Computed values

Task: estimate the DD-RSH-CAM with spin-orbit coupling result for HfN$_{2}$Ra [Pna2$_{1}$].
Answer: theoretical band gap 2.85 eV

Task: estimate the DFT (r2SCAN) result for C$_{4}$Hf$_{2}$Pb$_{2}$SnZr$_{4}$ [P$\bar{6}$m2].
Answer: modulus of elasticity in shear 80 GPa and tensile modulus 196 GPa

Task: estimate the DFT (r2SCAN) result for CuInNiPt [Pmmm].
Answer: cell volume per atom 14.2 A^3/atom

Q: What does r2SCAN+rVV10 give for AsO2F [Cc]?
A: The modulus of elasticity in shear is 71 GPa and the tensile modulus is 155 GPa.

Task: estimate the r2SCAN+rVV10 result for a (010)-oriented surface of Ca$_{2}$GePd$_{2}$ [Cmce].
Answer: γ$_{surf}$ 0.97 J/m^2

Q: What does r2SCAN+rVV10 give for bismuth triselenide [P2$_{1}$/m]?
A: The compression modulus is 30 GPa.
In the lab, Bi2Se3 (R-3m) shows a bulk modulus of 32.9 GPa (powder, equation-of-state fit).

Task: estimate the r2SCAN+rVV10 result for Cs2TlBiS3 [Pnma].
Answer: magnetic moment per atom 0.00 μ_B/atom

Task: estimate the DFT (PBEsol) result for B$_{16}$Hg$_{2}$PbTi$_{10}$ [P3m1].
Answer: magnetic moment per atom 0.00 μ_B/atom

Q: What does r2SCAN, against HSE06's band edges give for interstitial H in ZrTa2O7 [Pnna]?
A: The donor transition level below the conduction band minimum is 0.47 eV, the depth ΔE of the deepest defect level from the closer of E$_{c}$ and E$_{v}$ is 0.47 eV, the defect acceptor level above the valence band edge is 4.01 eV and the H⁺ interstitial formation energy at the top of the valence band (chemical potential from H$_{2}$ gas) is -2.43 eV.

Task: estimate the DFT (r2SCAN) result for Mo5N8 [P2/m].
Answer: compression modulus 294 GPa

Task: estimate the r2SCAN+rVV10 result for the (120) surface of GeP2N4 [Pna21] (remark: perhaps lowered by a distortion).
Answer: γ$_{surf}$ 1.38 J/m^2

Q: What does DFT (PBEsol) give for Ni5AlTe2 [I4/mmm]?
A: The formation enthalpy is -0.24 eV atom⁻¹.